Heusler TiRu2Si by optB86b-vdW → computed band gap 0.00 eV; vs measured: band gap 0.24 eV (polycrystal)
ruthenia [C2/m] by MACE-MPA-0 (machine-learned potential) → volume 11.6 Å³ per atom; vs measured: RuO2 (P42/mnm): volume 10.46 Å³/atom (diffraction)
HfTaNb [I4mm], (100) facet, 5.0 Å film by r²SCAN → surface energy 2.12 J/m²
Pb3SeTe2 [Pmmn], (100) facet, 8.9 Å film by PBEsol → ionization energy 4.70 eV
MgHfPt2Bi2 [Fdd2], niobium-on-hafnium substitution, 1 in 4 by PBEsol → density of states within about 0.4 eV of the Fermi level 0.213 states/eV per atom
NbNi5 [F-43m], molybdenum-on-niobium substitution, 1 in 4 by optB88-vdW (remark: doubtful: it includes the strain energy of another functional's geometry) → substitution energy 1.20 eV
Au2InSn [R3m], (11-20) surface, 4.0 Å film by PBEsol → surface energy 0.67 J/m²
Cd2Al7GeAs8S2 [Pm], close pair by r²SCAN (remark: doubtful: a label or description may not fit the structure that was computed) → interaction energy of the pair (negative for attraction) -0.133 eV